## ZrNbCGe (P-3m1)
SCAN+rVV10 results
near-Fermi-level density of states (DOS, window half-width ≈ 0.2 eV): 0.370 states/eV per atom

## Cd3HgZn2Te6 (P3m1), neutral cadmium monovacancy (site 3 of 3), 36-atom supercell, referenced to the pure elements
DFT-LDA results
remark: doubtful: it includes the strain energy of another functional's geometry
ΔEf: 2.1 eV

## Hf2NiGe2 (010) (C2/m), 3.9 Å thick film
BLYP results
remark: doubtful: it includes the strain energy of another functional's geometry
surface energy: 1.2 J/m^2

## Co2PdNi6 (C2/m)
DFT-LDA results
net magnetic moment μ: 0.8 μB/atom

## Ir2Co3 (110) (I4/mmm), 5.6 Å thick film
DFT (PBEsol) results
net magnetic moment μ: 1.0 μB/atom

## skippenite (Bi2Se2Te), chlorine at the tellurium position, 25% Cl doping
PBEsol+D3(BJ) results
theoretical largest gap near EF: 0.365 eV
theoretical occupied-unoccupied gap: 0.000 eV
measured: undoped Bi2Se2Te (alloy, R-3m): band gap 0.25 eV (ARPES at 10-80 K)

## Ti3Ga (111) (Pm-3m), 6.9 Å thick film
DFT (r2SCAN) results
workfunction: 4.2 eV

## Pt4In (001) (Imma), 20.8 Å thick film
DFT (r2SCAN) results
workfunction: 4.6 eV

## Mg3Pt12Au (P4/mmm), Zn substituting for Mg (site 1 of 2), 1 in 6
DFT (r2SCAN) results
unit-cell parameter a: 3.943 Å
c-axis lattice parameter: 15.72 Å
mean dopant-site bond length (CN = 12): 2.762 Å
relative variation of the volume per atom: -0.316 %

## YZr5N6 (010) (C2/m), 9.7 Å thick film
DFT (r2SCAN) results
surface energy: 3.0 J/m^2

## YScAl4 (F-43m)
hybrid DFT (HSE06) results
near-Fermi-level density of states (DOS, window half-width ≈ 0.4 eV): 0.436 states/eV per atom

## Fe3Co2Pt4Ni (Pmm2)
EAM (force field) results
remark: without LO-TO splitting
highest phonon wavenumber at q = 0 (without LO–TO splitting): 260 1/cm